Computed values

When ClO4Tl (space group F-43m) is calculated with r2SCAN, the volume per atom is 18.1 Å³ per atom. When it is measured, the volume is 18.36 Å³/atom (diffraction).
We ran PBE on Au (space group Fm-3m) and found that its volume per atom is 17.8 Å³ per atom. As measured, it has a volume of 16.96 Å³/atom (diffraction).
When rhombohedral BN is calculated with optB86b-vdW, the volume per atom is 8.8 Å³ per atom. As measured, BN (F-43m) has a volume of 5.91 Å³/atom (diffraction).
When SeTi (space group Pnma) is calculated with PET-OMAD-S (machine-learned potential), the volume per atom is 16.8 Å³ per atom. When it is measured, the volume is 17.56 Å³/atom (diffraction).
We ran PBEsol on In5P4Sb (space group I-4m2) (-1% uniaxial strain along [100]) and found that its volume per atom is 27.0 Å³ per atom.
We ran PBE on cristobalite-type BO4P (space group I-4) (-0.5% uniaxial strain along [110]) and found that its volume per atom is 11.0 Å³ per atom. Experimentally, unstrained BO4P (I-4) has a volume of 10.38 Å³/atom (diffraction).
We ran r2SCAN on TaW3Ag (space group Cm) (at 5 GPa) and found that its volume per atom is 16.2 Å³ per atom.
We ran r2SCAN on AlLaO6SnTi (space group F-43m) and found that its volume per atom is 11.4 Å³ per atom.
We ran PBEsol on LiP2YZn (space group Pmmm) and found that its volume per atom is 16.1 Å³ per atom.
We ran PBE on As2BaCuNi (space group I-4m2) and found that its volume per atom is 20.8 Å³ per atom.
When ordered Mg0.5Zn0.5O (space group Cm) (at 12 GPa) is calculated with PBEsol, the volume per atom is 10.9 Å³ per atom.
When Al3As5PSb3 (space group P3m1) is calculated with PET-OMat-S (machine-learned potential), the volume per atom is 29.0 Å³ per atom.
We ran PBEsol on ordered Si2.5Ge0.5C2 (space group Imm2) (-2.25% biaxial strain in the (001) plane) and found that its volume per atom is 11.5 Å³ per atom.
When layered LiNiO2 (space group R-3m) is calculated with SevenNet-0 (machine-learned potential), the volume per atom is 8.7 Å³ per atom.
When HfTaC2 (space group R-3m) (-0.5% biaxial strain in the (0001) plane) is calculated with PBE, the volume per atom is 11.8 Å³ per atom.
We ran PBEsol on Ga2InN3 (space group I-4m2) (+1% uniaxial strain along [001]) and found that its volume per atom is 12.7 Å³ per atom.
We ran LDA on AcN (space group P63mc) (+0.75% biaxial strain in the (0001) plane) and found that its volume per atom is 23.8 Å³ per atom.
We ran PBE on FeKSSe (space group Cc) (+2.4% biaxial strain in the (001) plane) (remark: not the ground state) and found that its volume per atom is 27.3 Å³ per atom.
We ran PBE on NSc (space group P63/mmc) and found that its volume per atom is 11.9 Å³ per atom. In experiments on NSc (Fm-3m), the volume is 10.94 Å³/atom (diffraction).
We ran r2SCAN on ordered Ta1.5Nb1.5Si2 (space group Amm2) (+1.6% biaxial strain in the (001) plane) and found that its volume per atom is 16.2 Å³ per atom.
When SnGeO4 (space group Cmmm) is calculated with PBE, the volume per atom is 11.2 Å³ per atom.
When EuCdTi2O6 (space group Fm-3m) (at 12 GPa) is calculated with PBEsol, the volume per atom is 10.9 Å³ per atom.
We ran MEAM (force field) on MnFe2Ni9 (space group P4/mmm) (+3% biaxial strain in the (110) plane) and found that its volume per atom is 11.7 Å³ per atom.
When FeMoTi2 (space group P2/m) (+1% uniaxial strain along [001]) is calculated with PBE, the volume per atom is 14.6 Å³ per atom.
We ran PBEsol on ordered W0.8Mo0.2 (space group C2/m) (+0.8% biaxial strain in the (100) plane) and found that its volume per atom is 15.8 Å³ per atom.
When InB7N8 (space group Amm2) is calculated with rev-vdW-DF2, the volume per atom is 10.0 Å³ per atom.
When fcc Ti (+0.8% uniaxial strain along [110]) is calculated with PBEsol, the volume per atom is 16.7 Å³ per atom. Experiment gives unstrained Ti (P63/mmc) a volume of 17.66 Å³/atom (diffraction).
We ran PBE+D3(BJ) on MoS4Zr (space group P-6m2) (+0.75% uniaxial strain along [11-20]) and found that its volume per atom is 19.4 Å³ per atom.
We ran PBEsol on Al2N4ScY (space group Pmm2) (-1.5% uniaxial strain along [100]) and found that its volume per atom is 10.6 Å³ per atom.
When SiTe2 (space group I-42d) is calculated with PET-MAD-S 1.6 (machine-learned potential), the volume per atom is 34.0 Å³ per atom.
We ran PET-MAD-S 1.6 (machine-learned potential) on Ag3VO4 (space group I-42m) and found that its volume per atom is 15.2 Å³ per atom. In experiments on Ag3VO4 (C2/c), the volume is 14.58 Å³/atom (100 K, diffraction).
When Ge2IrNi (space group Pmn21) is calculated with PET-OMat-S (machine-learned potential), the volume per atom is 15.0 Å³ per atom.